DFT results

GGA-PBEsol predicts that TaWN in P4/nmm has a volume of 12.3 Å³ per atom.
MACE-MPA-0 (machine-learned potential) predicts that Sc4Rh5In in P4/mmm has a volume of 16.8 Å³ per atom.
GGA-PBEsol predicts that Mg2LaPd in Cmcm has a volume of 23.0 Å³ per atom.
PET-OMAD-S (machine-learned potential) gives La2Pd2Au3 in C2/m a volume of 21.1 Å³ per atom.
HISS predicts that Pd3Cu2 in C2/m has a volume of 13.9 Å³ per atom.
SevenNet-l3i5 (machine-learned potential) predicts that Ba8GaFe3Se4 in Cm (remark: doubtful: it relaxed to a cell whose proportions differ from the given one's by over 8%) has a volume of 40.4 Å³ per atom.
r²SCAN predicts that Mg3CdGe2 in Pn-3m has a volume of 21.8 Å³ per atom.
GGA-PBEsol predicts that NaCl-type americium phosphide has a volume of 22.3 Å³ per atom. Experiment gives it a volume of 23.29 Å³/atom (diffraction).
r²SCAN+SOC gives YScZnIn in P42/mmc a volume of 22.7 Å³ per atom.
GGA-PBEsol gives Li2PbI4 in P-1 a volume of 33.6 Å³ per atom.
HSE predicts that LiAgCu16 in C2/m has a volume of 12.4 Å³ per atom.
MACE-MPA-0 (machine-learned potential) gives PtGeTe in Pca21 a volume of 21.2 Å³ per atom.
r²SCAN gives HfTiCu in P4/mmm a volume of 16.9 Å³ per atom.
MACE-MPA-0 (machine-learned potential) gives Ba8Zn3HgO12 in P1 a volume of 18.9 Å³ per atom.
rVV10 gives CoAsO4 in C2/m a volume of 10.7 Å³ per atom.
r²SCAN gives Sr3In2P4 in Pnnm a volume of 27.1 Å³ per atom.
SevenNet-0 (machine-learned potential) gives ZrFe2Zn20 in Fd-3m a volume of 14.7 Å³ per atom.
r²SCAN predicts that MgZrRhIn in F-43m has a volume of 18.0 Å³ per atom.
r²SCAN predicts that TiIrO4 in I41md has a volume of 10.6 Å³ per atom.
MACE-MPA-0 (machine-learned potential) gives Nb6CuAs2 in P-62m a volume of 16.5 Å³ per atom.
rev-vdW-DF2 gives Be3Se2S in C2/m a volume of 17.5 Å³ per atom.
PET-OMat-S (machine-learned potential) predicts that Sc2IrPt3 in R-3m has a volume of 17.5 Å³ per atom.
DFT-LDA gives Bi4Sb2Se4Te5 in Cm a volume of 30.1 Å³ per atom.
PET-OMat-S (machine-learned potential) gives Co2Ni3As2 in Ibam a volume of 11.8 Å³ per atom.